First-principles data

- TaMoIrCo5 in Amm2: SevenNet-0 (machine-learned potential) cell volume per atom 12 Å^3/atom
- FePt in R-3m: DFT (PBE) N(E) within ~0.2 eV of EF 0.757 states/eV per atom, mean carrier speed at the Fermi energy 4.472 10⁵ m/s, spin polarization ratio near the Fermi energy -50.53 %, largest local magnetic moment (spin contribution) 2.914 μ_B [measured: FePt (P4/mmm): ordered moment 2.8 μB (for Fe)]